Within PBE0@PBE, zinc telluride(1 1 0) [F-43m, No. 216] (6.6 Å film) is found to have a computed E_g of 3.15 eV. Measurements on bulk ZnTe (cubic, F-43m) find a band gap of 2.25 eV (300 K).

Within DFT-PBEsol, CsCl-type YRh is found to have a computed E_g of 0.00 eV.

Within MS2, InAlAs₂(11-20) [P3m1, No. 156] (10.4 Å film) is found to have a computed E_g of 1.42 eV.

Within HSEsol, the (11-20) surface of InAlN2 [R-3m] (4.6 Å film) is found to have a computed E_g of 0.00 eV. As measured, Al0.5In0.5N (alloy, wurtzite, P63mc) has an optical gap of 2.56 eV (film, sputtered on sapphire, degenerate n-type 10^20-10^21 cm-3, Burstein-Moss shifted).

TiO2 [P3221] was studied in DFT-PBE, where its computed E_g equals 3.29 eV. In experiments on TiO2 (phase not stated), the band gap is 3.2 eV.

chalcopyrite copper gallium diselenide(1 1 0) (7.9 Å film) was studied in DFT (r2SCAN), where its computed E_g equals 1.43 eV. In the lab, bulk CuGaSe2 (chalcopyrite, I-42d) shows a band gap of 1.68 eV (300 K).

Within hybrid DFT (HSE06), InGaN₂ [P-4m2, No. 115] is found to have a computed E_g of 1.42 eV. In experiments on In0.5Ga0.5N (alloy, wurtzite, P63mc), the band gap is 1.75 eV (film, 295 K, optical absorption).

Ta₂Br₅Cl₃ [Cm, No. 8] was studied in r²SCAN+SOC, where its computed E_g equals 1.16 eV.

Within DFT (r2SCAN), SnSi3 [R3m] is found to have a computed E_g of 0.37 eV.

Mo₂ReS₃Se₃ [Cm, No. 8] was studied in r²SCAN+D3(BJ), where its computed E_g equals 0.00 eV.

Al₂In₂Sb₃N [Cmm2, No. 35] was studied in PBEsol+SOC, where its computed E_g equals 0.00 eV.

Sr₂TiSnO₆ [P4/mmm, No. 123] was studied in DFT-PBE, where its computed E_g equals 2.62 eV.

Within DFT-PBEsol, Zn₄TeSe₂S [P-42m, No. 111] is found to have a computed E_g of 1.00 eV.

Within HSE06@PBE, beta-gallium oxide(1 0 0) [C2/m, No. 12] (6.0 Å film) is found to have a computed E_g of 3.97 eV. Measurements on bulk Ga2O3 (β, C2/m) find an optical gap of 4.7 eV (single crystal, (100) face, UV transmission).

Within HSE06+D3(BJ), a sheet of Sb2Te3 [R-3m] (2 layers) is found to have a computed E_g of 0.63 eV. Experimentally, bulk Sb2Te3 (R-3m) has a band gap of 0.28 eV.

Within DFT-PBE, Ga₂AlAsSb₂(1 0 0) [Imm2, No. 44] (6.4 Å film) (remark: doubtful: the gap is so narrow that the bands may be crossed or inverted) is found to have a computed E_g of 0.07 eV.